Calculated properties

monoclinic KYbW2O8; vdW-DF3-opt2; a: 10.648 Å; b: 10.308 Å; lattice constant c: 7.490 Å; β: 130.69 °
LiClO4 in Pnma; LDA; a: 8.483 Å; b: 6.544 Å; lattice constant c: 4.715 Å [lab value: a = 8.657, b = 6.913, c = 4.832 Å (diffraction, on the paper's own axes)]
high-temperature GeS2; rVV10; a: 6.805 Å; b: 16.347 Å; lattice constant c: 11.183 Å; β: 91.31 ° [lab value: a = 6.695, b = 16.037, c = 11.423 Å (monoclinic layered, single crystal, 300 K, single-crystal X-ray diffraction, on the paper's own axes)]
Ti4Ni2O in Fd-3m; r2SCAN0; a: 11.258 Å [lab value: a = 11.328 Å (diffraction)]
monoclinic Cu2SnS3; r2SCAN+rVV10; a: 6.614 Å; b: 11.451 Å; lattice constant c: 6.634 Å; β: 109.65 ° [lab value: a = 6.653, b = 11.537, c = 6.665 Å (single crystal, single-crystal X-ray diffraction, on the paper's own axes)]
YbCl2 in Pbca; PBE0; a: 6.754 Å; b: 13.295 Å; lattice constant c: 6.970 Å [lab value: a = 6.7, b = 13.18, c = 6.96 Å (diffraction, on the paper's own axes)]
LaNi in Cmcm; optB86b-vdW; a: 3.813 Å; b: 10.720 Å; lattice constant c: 4.345 Å [lab value: a = 3.907, b = 10.81, c = 4.396 Å (on the paper's own axes)]
ZrSe3 in P21/m; r2SCAN; a: 5.485 Å; b: 3.780 Å; lattice constant c: 9.747 Å; β: 97.59 ° [lab value: a = 5.411, b = 3.749, c = 9.44 Å (on the paper's own axes)]
KBaB5O9 in P21/c; MS2; a: 6.674 Å; b: 14.533 Å; lattice constant c: 8.511 Å; β: 104.37 °
B2 RuGa in Pm-3m; PBE; a: 3.029 Å [lab value: a = 3.01 Å (CsCl type)]
CeCu2Si2 in I4/mmm; r2SCAN; a: 4.066 Å; lattice constant c: 9.924 Å [lab value: a = 4.094, c = 9.93 Å (ThCr2Si2 type, 298 K)]
tetragonal SrMoO4; PBE+D3; a: 5.416 Å; lattice constant c: 12.041 Å [lab value: a = 5.395, c = 12.026 Å (diffraction)]
BiMnO3 in C2/c; vdW-DF-cx; a: 9.510 Å; b: 5.507 Å; lattice constant c: 9.644 Å; β: 108.58 ° [lab value: a = 9.541, b = 5.613, c = 9.863 Å (polycrystal, 300 K, neutron powder diffraction, on the paper's own axes)]
ThRh3 in Pm-3m; revTPSS; a: 4.075 Å [lab value: a = 4.148 Å (L1_2)]
defect chalcopyrite HgGa2Se4; PBE+D3; a: 5.739 Å; lattice constant c: 10.850 Å [lab value: a = 5.703 Å (tetragonal)]
Th2S3 in Pnma; AM05; a: 10.779 Å; b: 3.896 Å; lattice constant c: 10.677 Å [lab value: a = 10.99, b = 3.96, c = 10.85 Å (diffraction, on the paper's own axes)]